Computed values

formula, symmetry, system, method, remark, result, experiment
orthorhombic holmium nickel sulfide (Ho2NiS4), "Pnma, #62", -, DFT (PBE), -, unit-cell edge length a 11.33 Å; unit cell dimension b 3.696 Å; c-axis length 13.53 Å, -
ZnSnO3, R3c, +3% biaxial strain in the (0001) plane, HSE06@PBE, -, theoretical smallest direct gap 2.475 eV, unstrained ZnSnO3 (R3c): band gap = 3.4 eV
LuAu3Al7, R-3c, -, DFT (PBE), -, unit-cell edge length a 8.070 Å; c-axis length 21.06 Å; D_calc 8.007 g/cc; nearest-neighbor distance averaged over all atoms 2.648 Å, "a = 7.991 Å (single crystal, 295 K, single-crystal X-ray diffraction)"
monoclinic SnSi2O6, "C2, #5", -0.75% equibiaxial strain in (001), DFT (PBEsol), -, distance from Si to its farthest first-shell neighbor 1.639 Å; ε⊥ (normal to the (001) plane) 0.316 %, -
orthorhombic intermetallic HfTaCo6Al4, "Pmm2, #25", -, PET-OMat-S (machine-learned potential), without LO-TO splitting, ω_max(Γ) 349 1/cm, -
tetragonal intermetallic TaMo2, "I4/mmm, #139", -, DFT (PBEsol), -, heat of formation -0.17 eV atom⁻¹, -
tetragonal calcium lead zirconium oxide (CaPbZr2O6), "P4/mmm, #123", -, HSE06@PBE, -, theoretical smallest direct gap 4.177 eV, -
Mg2GeSnN4, Pc, +2% biaxial strain in the (001) plane, DFT (PBE), -, distance from N to its farthest first-shell neighbor 2.200 Å; ε⊥ (normal to the (001) plane) -1.418 %, -